Calculations on HfO3V in R3c, #161 with r2SCAN+U yield a V/N of 11.7 Å³/atom. With r²SCAN, we obtain for LiScTiO4 in Pmc21 an enthalpy of formation of -3.29 eV atom⁻¹. Calculations on Cs2Hg3Te4 in Pbcn, #60 with r2SCAN+rVV10 yield an enthalpy of formation of -0.64 eV atom⁻¹. Calculations on B2Fe2Gd in I4/mmm, #139 with r²SCAN yield a shear modulus G of 78 GPa and a tensile modulus of 197 GPa. With r²SCAN, we obtain for Br3Mn in C2/m, #12 a maximum on-site magnetic moment of 3.74 Bohr magnetons, a magnetization of 0.00 T and an energy of the lowest non-ferromagnetic order relative to the ferromagnetic state of -29 meV per magnetic atom. With r²SCAN, we obtain for Ir2OsTa3V2 in Pmm2, #25 a V/N of 15.5 Å³/atom. With r²SCAN, we obtain for As4Ba3K3V in P63mc, #186 an enthalpy of formation of -0.94 eV atom⁻¹. With GW (G₀W₀@r2SCAN), we obtain for ordered Mg0.8Zn0.2O in C2/m, #12 a calculated bandgap energy of 6.48 eV. With r²SCAN, we obtain for hR24-B3W a shear modulus G of 254 GPa and a tensile modulus of 594 GPa. Calculations on BrF4Tl5 in P4, #75 with r2SCAN+rVV10 yield a calculated bandgap energy of 2.30 eV. With PBEsol against the same mixture, we obtain for B2CV2 in R-3m, #166 (compare: mixture) a ΔE vs. competing-phase mixture (PBEsol) of 81 meV/atom. Calculations on CuS2 in Pnnm, #58 with r2SCAN+rVV10 yield a V/N of 16.1 Å³/atom. As measured, CuS2 (P21) has a volume of 15.46 Å³/atom (293 K, diffraction).